CsCaI3 (cesium calcium iodide) [Cmcm], on the lattice of CsPbI3
functional: DFT (PBEsol)
remark: without LO-TO splitting
ω_max(Γ): 173 cm^-1

Ta3In [P4/mmm]
functional: DFT-LDA
remark: without LO-TO splitting
ω_max(Γ): 188 cm^-1

SnCa2Ba3S6 [C2]
functional: MACE-MPA-0 (machine-learned potential)
remark: without LO-TO splitting
ω_max(Γ): 243 cm^-1

Bi2Ni [C2/m]
functional: PET-OMAD-S (machine-learned potential)
remark: without LO-TO splitting
ω_max(Γ): 207 cm^-1

Al3InAsSb3 [R3m]
functional: DFT (PBEsol)
remark: without LO-TO splitting
ω_max(Γ): 352 cm^-1

Ca5Se4Te [Immm]
functional: HSE06 hybrid DFT
remark: without LO-TO splitting
ω_max(Γ): 241 cm^-1

CuRu4Ti3 [R-3m]
functional: DFT (PBEsol)
remark: without LO-TO splitting
ω_max(Γ): 287 cm^-1

CuSnBi [F-43m]
functional: PBEsol+D3(BJ)
remark: without LO-TO splitting
ω_max(Γ): 126 cm^-1

Al5AgPd4 [P4/mmm]
functional: DFT (PBEsol)
remark: without LO-TO splitting
ω_max(Γ): 328 cm^-1

3C-SiC [F-43m]
functional: DFT (PBEsol)
remark: without LO-TO splitting
ω_max(Γ): 786 cm^-1
observed: highest zone-centre phonon 797.5 cm⁻¹ (3C (zinc blende), 292 K, FTIR reflectance)

AlBN2 [R3m], at 4.5 GPa
functional: r2SCAN meta-GGA
remark: without LO-TO splitting
ω_max(Γ): 1040 cm^-1

TiMo4AlC2 [P-6m2]
functional: DFT (PBEsol)
remark: without LO-TO splitting
ω_max(Γ): 669 cm^-1

HfZrO4 (HZO) [I-4m2], +0.75% biaxial strain in the (001) plane
functional: r2SCAN meta-GGA
remark: without LO-TO splitting
ω_max(Γ): 626 cm^-1

GaBP2 [R3m]
functional: DFT (PBEsol)
remark: without LO-TO splitting
ω_max(Γ): 722 cm^-1

chalcopyrite ZnSnN2 [I-42d], at 5 GPa
functional: DFT-LDA
remark: without LO-TO splitting
ω_max(Γ): 669 cm^-1

MnFe2Si [Fm-3m], +1.6% biaxial strain in the (110) plane, other dimensions held
functional: PET-OMat-S (machine-learned potential)
remark: without LO-TO splitting
ω_max(Γ): 327 cm^-1

GaRhSr [P4/nmm], +1.5% biaxial strain in the (001) plane, other dimensions held
functional: r2SCAN meta-GGA
remark: without LO-TO splitting
ω_max(Γ): 217 cm^-1

Ra3SrSe4 [Cmmm]
functional: DFT (PBEsol)
remark: without LO-TO splitting
ω_max(Γ): 141 cm^-1

SnScTe [P4/nmm], at 4 GPa
functional: HSE06 hybrid DFT
remark: without LO-TO splitting
ω_max(Γ): 219 cm^-1

NbRb2SeCl5 [I4mm], at 6 GPa
functional: r2SCAN meta-GGA
remark: without LO-TO splitting
ω_max(Γ): 368 cm^-1

AuLa3S6 [P-1]
functional: HSE06 hybrid DFT
remark: without LO-TO splitting
ω_max(Γ): 348 cm^-1

NaLiHgF6 [P312]
functional: HSE06 hybrid DFT
remark: without LO-TO splitting
ω_max(Γ): 460 cm^-1

Al2Cu4HfY [P-6m2]
functional: MACE-MPA-0 (machine-learned potential)
remark: without LO-TO splitting
ω_max(Γ): 291 cm^-1

Cu4RbP3 [R-3m]
functional: HSE06 hybrid DFT
remark: without LO-TO splitting
ω_max(Γ): 313 cm^-1

GaIrGe [F-43m], on the lattice of CoGaGe
functional: HISS
remark: without LO-TO splitting
ω_max(Γ): 260 cm^-1

Ti2Cr [Cmcm], -2.4% uniaxial strain along [010]
functional: PET-MAD-S 1.6 (machine-learned potential)
remark: without LO-TO splitting
ω_max(Γ): 276 cm^-1

TiSrF5 [C2/c], at 4.5 GPa
functional: PET-OMat-S (machine-learned potential)
remark: without LO-TO splitting
ω_max(Γ): 593 cm^-1

AgNb5 [Cmmm], on the lattice of Nb5Cu
functional: r2SCAN meta-GGA
remark: without LO-TO splitting
ω_max(Γ): 245 cm^-1

Zr3Rh6Fe2Co [C2/m]
functional: DFT (PBEsol)
remark: not the ground state; without LO-TO splitting
ω_max(Γ): 246 cm^-1

Cu2BaSe2 [I41/amd]
functional: r2SCAN meta-GGA
remark: without LO-TO splitting
ω_max(Γ): 306 cm^-1

Ta2W2CN3 [Pmm2]
functional: MACE-MPA-0 (machine-learned potential)
remark: without LO-TO splitting
ω_max(Γ): 504 cm^-1

chalcopyrite silver gallium telluride, +1.5% biaxial strain in the (110) plane
functional: r2SCAN meta-GGA
remark: without LO-TO splitting
ω_max(Γ): 197 cm^-1